At the the study of a defect (r2SCAN, against HSE06's band edges, with one trapped carrier's self-interaction removed) level, boron-site beryllium in bismuth orthoborate (space group P21/c, no. 14) shows a ΔEf of the defect at midgap under optimal growth conditions for its formation of 0.19 eV.
At the GGA-PBE level, the (1 0 3) facet of β-molybdenum digermanide (space group I4/mmm, no. 139) shows a surface energy γ of 1.53 J m-2.
According to r²SCAN, the (210) surface of La2NiCu (space group Fm-3m) (no spin) has a work function of 2.28 eV.
According to r2SCAN+rVV10, RhO2H (space group R-3m) has an E_f of -1.00 eV per atom.
According to our DFT code (LDA, rigid bands), the H/Si2Ge2/H stack (strain −1.7%, 1.5E13 electrons/cm²) has an electric-field-induced change in Eg of -121 meV.
According to r²SCAN, MgIBr (space group P-3m1, no. 164) has an electronic dielectric permittivity εel (r2SCAN meta-GGA) of 3.62.
At the VASP (PBE+U) level, the mercury defect in Al6Ga30N36 shows an activation energy for hole capture of 0.530 eV and a radiative electron capture coefficient of 0.335 10⁻¹³ cm³/s.
According to a hybrid's calculation of manganese's light (HSE06 ΔSCF on r2SCAN+U's structure, scaled to measurement), RbTa(AsO4)2 (space group P-3, no. 147) has a Mn⁴⁺ R-line energy of 1.79 eV.
At the r2SCAN+U level, BaCeO3 (space group Pnma) shows a volume of 17.2 Å3/atom. In experiments on BaCeO3 (Pnma), the volume is 17.02 Å³/atom (298 K, diffraction).
At the r²SCAN level, RaZnOTe (space group Cmcm) shows a volume of 24.9 Å3/atom.
At the GGA-PBE level, the (0001) facet of 1T-vanadium disulfide shows a work function of 5.52 eV.
At the rev-vdW-DF2 level, orthorhombic germanium monosulfide shows a mass per unit volume of 4.15 g/cm3 and an energy relative to competing phases of -81 meV atom⁻¹. Experimentally, it has a density of 4.24 g/cm³ (single crystal, 298 K).
According to r2SCAN+rVV10, the (0 0 1) facet of LaTiGe (space group I4/mmm, no. 139) has a work function of 2.31 eV.
At the HSE06 level, TlCd8Rh15O32 (space group R-3m, no. 166) shows a calculated bandgap energy of 2.22 eV.
At the HSE06 with charge correction level, a 10 nm film of Ga18In18N36 doped with strontium shows a trap energy ET − EV of 0.8215 eV.
According to r²SCAN, Li4Ni5O7 (space group P-3m1) (remark: the magnetic order is undecided) has a largest local moment of 1.61 μ_B, a saturation magnetic polarisation Js of 0.00 T and an energy change from FM to the most stable non-FM ordering of -95.6 meV per magnetic atom.
According to r²SCAN, Li2MgCl4 (space group Fd-3m, no. 227) has a volume of 20.5 Å3/atom.
At the r²SCAN level, BaAl3 (space group I41/amd, no. 141) shows a net magnetization of 0.00 Bohr magnetons per atom.
At the r2SCAN+rVV10 level, KLa2Th2Ni4 (space group Immm, no. 71) shows a volume of 26.3 Å3/atom.
At the r2SCAN+rVV10 level, Sr2HfZrSb2 (space group P-4m2, no. 115) shows a mass per unit volume of 6.62 g/cm3, an energy relative to competing phases of 126 meV atom⁻¹, a cohesive energy of the solid of 4.50 eV per atom and a total density of states (TDOS) at EF of 0.33 per eV per atom.
At the r2SCAN+rVV10 level, the (01-12) surface of AuGaO2 (space group R-3m) shows a surface energy γ of 1.08 J m-2.
At the PBE segregation energy in McLean's isotherm level, polycrystalline Cu containing 0.11% Zr (grain size 120 nm, Σ5(310) boundaries) shows a residual solute content in the grains of 0.014 at%.
At the DFT code (r2SCAN) level, SiGe grown at 800 °C with 14% Ge and Ga doping of 10^19.5 cm⁻³ shows a log10 hole carrier concentration (cm-3) of 19.50 and a chemical potential excess over saturation of -0.256 eV.
According to VASP (mBJ), 40 µm of 2H-GaN, doped to 1e16 cm⁻³ has a breakdown voltage (BV) of 1970 V and an electron drift speed at breakdown of 0.887 10⁷ cm/s.